Computed values

* ScIrCoIn [I-4m2]: HSE12s calculated VBM–CBM gap 0.0 eV
* FeCr₂S₄ [C2/m], under an applied pressure of 3 GPa: LDA calculated VBM–CBM gap 0.0 eV
* MgZnO₂ [Pmn2₁], biaxially strained by +1.6% in the (001) plane: r2SCAN calculated VBM–CBM gap 2.3 eV; vs expt.: MgZnO2 (alloy, P63mc): band gap = 4.5 eV (film)
* SiTe [F4̄3m]: HSE06 calculated VBM–CBM gap 0.0 eV; vs expt.: SiTe (amorphous): optical gap = 1.24 eV (mobility edge to mobility edge transition, pump-probe reflectivity)
* Ca₄Ni [Pm3̄m]: HSE06 calculated VBM–CBM gap 0.0 eV
* AuSn [P6/mmm], at the lattice parameters of CuSn: HSE03 calculated VBM–CBM gap 0.0 eV; vs expt.: unstrained AuSn (B8_1, P63/mmc): band gap = 0 eV (a metal, no gap)
* CsTlIn₂I₄ [P2/m], -1% strain applied along the [010] axis: LAK calculated VBM–CBM gap 2.2 eV
* CuAgGeS₂Te [Cm], biaxially strained by +1.5% in the (010) plane: PBEsol+D3(BJ) (remark: doubtful: the gap is so narrow that the bands may be crossed or inverted) calculated VBM–CBM gap 0.1 eV
* β-Y₂Si₂O₇ [C2/m], biaxially strained by +1.5% in the (100) plane: M05-2X calculated VBM–CBM gap 9.5 eV
* Cd₅Ag [P4/mmm]: HSE06 calculated VBM–CBM gap 0.0 eV
* Zn₂TiO₄ [C2/m], at the lattice parameters of Zn₂HfO₄: DD-RSH-CAM calculated VBM–CBM gap 5.0 eV; vs expt.: unstrained Zn2TiO4 (cubic inverse spinel, Fd-3m): optical gap = 3.56 eV (direct Tauc plot, phase assigned within multiphase powder, diffuse reflectance Tauc plot)
* RbKLiTiOF₅ [Imm2]: HSE06 calculated VBM–CBM gap 6.1 eV
* In₂AlN₃ [P3m1], biaxially strained by -2% in the (0001) plane: HSE06 calculated VBM–CBM gap 1.3 eV
* Cd2HgZn3S6 [P3m1], +2% biaxial strain in the (10-10) plane: r2SCAN calculated VBM–CBM gap 1.1 eV
* Zn₃Mg [P6₃/mmc]: r²SCAN+SOC calculated VBM–CBM gap 0.0 eV
* ZrSSe [P3m1], +3% (0001) biaxial strain, out-of-plane dimension fixed: LDA calculated VBM–CBM gap 0.5 eV; vs expt.: unstrained ZrSSe (alloy, P-3m1): band gap = 1.32 eV (optical absorption)
* Sr₃SSe₂ [Immm]: HISS calculated VBM–CBM gap 3.5 eV
* V₂RhPt [P4/mmm]: r²SCAN+SOC calculated VBM–CBM gap 0.0 eV
* Pb₂SnI₆ [R3̄m]: vdW-DF3-opt1 calculated VBM–CBM gap 1.8 eV
* HfSnSSe3 [P3m1], at 1 GPa: CAM-B3LYP calculated VBM–CBM gap 3.5 eV
* B₄N₂PAs [R3m]: GFN1-xTB (tight binding) calculated VBM–CBM gap 0.4 eV
* Al₅P₄Sb [Cm], at the lattice parameters of Ga₅P₄Sb: HSE06 calculated VBM–CBM gap 1.3 eV
* InGa₃P₃Sb [P3m1]: r²SCAN+rVV10 calculated VBM–CBM gap 0.0 eV
* Ti4Pt4SnSi3 [I-42m]: HSE06 calculated VBM–CBM gap 1.6 eV